Calculations on hexagonal TaNb₅N₆ (space group P6̄2m) with PBEsol yield a bulk modulus of 345 GPa.
With HSE06, we obtain for Ni2CuAl3 (space group Cmmm) (at 10 GPa) a theoretical band gap of 0.0 eV.
Calculations on orthorhombic MnIrRhSn (space group Pmmm) with r2SCAN (remark: not the ground state) yield an atomic volume of 15 Å^3/atom.
Calculations on rock-salt MgTe (at 2 GPa) with PET-OMat-S (machine-learned potential) yield an atomic volume of 26 Å^3/atom. Measurements on MgTe (P63mc) at ambient pressure find a volume of 33.00 Å³/atom (diffraction).
With r2SCAN, we obtain for orthorhombic Hg₂Cd₃S₂Te₃ (space group Imm2) a calculated density of 6.315 g/cm3, a ⟨dNN⟩ of 2.685 Å, an a-axis lattice constant of 4.470 Å, a b of 4.471 Å, a c-axis length of 31.19 Å and a mean Cd-site bond distance (CN = 4) of 2.703 Å.
Calculations on monoclinic MgCuInTe₃ (space group Cm) with PBEsol yield an elastic Debye temperature θD of 188.8 K.
With LDA, we obtain for monoclinic Ca₄SeSF₄ (space group C2/m) (remark: doubtful: it includes the strain energy of another functional's geometry) a mixing enthalpy with respect to P3̄m1 Ca₂SF₂ and P3̄m1 Ca₂SeF₂ of 4.127 meV atom⁻¹.
With HSE06+D3(BJ), we obtain for hexagonal TiS₂ (space group P6₃mc) ((0001) in-plane biaxial strain of +0.8%) a theoretical band gap of 0.7 eV. When unstrained TiS2 (P-3m1) is measured, the band gap is 0.2 eV (approximate, degenerate semiconductor).
Calculations on In2Ga2PAs3 (space group Pmm2) with DD-RSH-CAM yield a theoretical minimum direct band gap of 0.844 eV.
With PBEsol, we obtain for monoclinic CsNa₂Au₃Br₆ (space group C2/m) a theoretical band gap of 2.9 eV.
With r2SCAN, we obtain for monoclinic BiNbO₄ (space group C2/c) an electron band mass of 1.17 m_0.
Calculations on K2NaInBr4 (space group P2/m) with HSE06 yield a theoretical band gap of 3.7 eV.